| compound | space group | case | method | volume per atom [A^3/atom] | observed |
|---|---|---|---|---|---|
| CrF<sub>2</sub> | P2<sub>1</sub>/c | - | r2SCANh | 13 | volume 12.96 Å³/atom (diffraction) |
| AlC<sub>2</sub>LiN<sub>4</sub> | C2/m | - | r2SCAN | 10 | - |
| CrPReRu | I-4 | no spin | r2SCAN | 13 | - |
| Cl<sub>2</sub>I<sub>2</sub>Th | C2/c | - | r2SCAN+rVV10 | 33 | - |
| YPt2In | R-3m | no spin | r2SCAN | 20 | - |
| Cl<sub>5</sub>CuLi<sub>4</sub> | C2/m | - | r2SCAN | 17 | - |
| Al<sub>2</sub>Li<sub>3</sub>O<sub>6</sub>V | C2/m | - | r2SCAN+U | 8 | - |
| Cr<sub>2</sub>O<sub>13</sub>Ta<sub>4</sub> | C2/m | - | PBE | 15 | - |
| BaO<sub>3</sub>Ti | Cmc2<sub>1</sub> | - | r2SCAN+U | 19 | BaO3Ti (R3m): volume 12.84 Å³/atom (diffraction) |
| Cs<sub>2</sub>Se | Fm-3m | - | rev-vdW-DF2 | 49 | - |
| Ca2HfSnO6 | P21/m | - | PBE | 13 | - |
| Cd2Mn3O8 | R-3m | - | r2SCAN | 11 | Cd2Mn3O8 (C2/m): volume 11.22 Å³/atom (diffraction) |
| W<sub>15</sub>Zr | Pm-3m | no spin | PBE | 16 | - |
| Cd<sub>2</sub>P<sub>7</sub>Si<sub>7</sub>Te<sub>2</sub> | P-3 | - | r2SCAN+rVV10 | 24 | - |
| Ca6Sb3As | R-3c | - | r2SCAN+rVV10 | 31 | - |
| Bi<sub>2</sub>O<sub>11</sub>Ra<sub>4</sub>Sr<sub>2</sub> | C2 | - | r2SCAN | 18 | - |